{"compound": "Ba3As2S8", "space_group": "P-3m1, No. 164", "system": "+1.5% biaxial strain in the (0001) plane", "method": "mBJ", "m_h* (harmonic average over directions) [m0]": 1.088, "median optical transition energy E_med [eV]": 6.933}
{"compound": "cubic BaZrO3", "space_group": "Pm-3m", "system": "-1% biaxial strain in the (110) plane", "method": "rigid-ion Morse (force field)", "strain energy [meV per atom]": 3.248, "avg. in-plane stress (+ = tension) [GPa]": -3.584}
{"compound": "Pt6Cu3AlIn2", "space_group": "C2/m, No. 12", "method": "GGA-PBEsol", "density [g/cm³]": 15.26, "average nearest-neighbor distance ⟨d_NN⟩ [Å]": 2.654, "length of lattice vector a [Å]": 9.292, "unit cell dimension b [Å]": 5.646, "lattice constant c [Å]": 6.731, "angle β between the conventional lattice vectors a and c [°]": 94.46}
{"compound": "Pt10PbSi", "space_group": "Pmmm, No. 47", "method": "r²SCAN+rVV10", "volume [Å³ per atom]": 15.5}
{"compound": "TiB", "space_group": "Pnma", "system": "+2.4% biaxial strain in the (010) plane, other dimensions held", "method": "GGA-PBEsol", "density of states N(E) averaged over approximately E_F ± 0.2 eV [states/eV per atom]": 0.529, "strain energy [meV per atom]": 19.38, "avg. in-plane stress (+ = tension) [GPa]": 11.86}
{"compound": "Cd3Hg3Se2Te4", "space_group": "Cm", "method": "GGA-PBEsol", "theoretical VBM–CBM gap [eV]": 0.00}
{"compound": "Ru2Pt", "space_group": "P-3m1", "system": "at 20 GPa", "method": "DFT-LDA", "theoretical VBM–CBM gap [eV]": 0.00}
{"compound": "beta-InSe", "system": "+2% uniaxial strain along [0001]", "method": "HSE06+D3", "remark": "doubtful: the differences between the cells may be largely numerical noise or rounding; without LO-TO splitting", "highest phonon wavenumber at q = 0 (without LO–TO splitting) [cm^-1]": 232, "measured": "unstrained InSe (P63/mmc): highest zone-centre phonon 227 cm⁻¹ (micro-Raman at room temperature)"}
{"compound": "AuCu3", "space_group": "Pmm2", "method": "HSE", "remark": "doubtful: it includes the strain energy of another functional's geometry", "formation energy from the elements [eV/atom]": -0.02, "measured": "AuCu3 (Pm-3m): formation enthalpy -28.45 kJ/mol (quoted from Orr)"}
{"compound": "stannite Cu2ZnSiTe4", "space_group": "I-42m, No. 121", "system": "+3% uniaxial strain along [110], other dimensions held", "method": "HSE", "theoretical VBM–CBM gap [eV]": 0.87, "measured": "unstrained Cu2ZnSiTe4 (tetragonal, I-42m): band gap 1.47 eV"}
{"compound": "Fe5Ni4Si3", "space_group": "C2/m, No. 12", "method": "r²SCAN", "magnetic moment per atom [μB per atom]": 1.01}
{"compound": "IrAl8", "space_group": "I4/mmm", "method": "SevenNet-l3i5 (machine-learned potential)", "volume [Å³ per atom]": 15.7}
{"compound": "PtNi8", "space_group": "I4/mmm, No. 139", "system": "no spin", "method": "N12", "volume [Å³ per atom]": 10.9}
{"compound": "gamma-nitrogen (N)", "method": "vdW-DF3-opt1", "theoretical VBM–CBM gap [eV]": 6.47, "measured": "N2 (Pa-3): optical gap 8.5 eV (film, 6 K, VUV absorption)"}
{"compound": "CrB-type VB", "space_group": "Cmcm, No. 63", "method": "r²SCAN", "maximum first-shell bond length around boron [Å]": 1.789}
{"compound": "Sr8InN4", "space_group": "R-3m, No. 166", "method": "PET-OMAD-S (machine-learned potential)", "volume [Å³ per atom]": 30.7}
{"compound": "CrFe2Ru", "space_group": "P4mm, No. 99", "method": "BEEF-vdW", "remark": "not the ground state", "theoretical VBM–CBM gap [eV]": 0.00}
{"compound": "Ni3Si4", "space_group": "C2/m, No. 12", "method": "DFT-LDA", "theoretical VBM–CBM gap [eV]": 0.00}
{"compound": "Ti2CuAl", "space_group": "Pmmm, No. 47", "system": "at 16 GPa", "method": "DFT-LDA", "density of states N(E) averaged over approximately E_F ± 0.2 eV [states/eV per atom]": 0.810}
{"compound": "SrRh6Sn3Bi", "space_group": "P-6m2, No. 187", "method": "r²SCAN", "volume [Å³ per atom]": 19.0}
{"compound": "CClN", "space_group": "Pmmn, No. 59", "system": "at 1.5 GPa", "method": "optB88-vdW", "minimum optical phonon frequency ω_min at the Γ point (imaginary modes negative) [cm^-1]": 84.80}
{"compound": "Rh5Pd", "space_group": "P-3m1, No. 164", "method": "N12", "density of states N(E) averaged over approximately E_F ± 0.2 eV [states/eV per atom]": 1.486}
{"compound": "alpha-cristobalite SiO2", "space_group": "P41212", "method": "non-SCC DFTB (tight binding)", "ΔE (vs. P6222 phase) [meV per atom]": -1.74}
{"compound": "Ti3MoCo2", "space_group": "P-3m1, No. 164", "method": "MACE-MPA-0 (machine-learned potential)", "formation energy from the elements [eV/atom]": -0.32}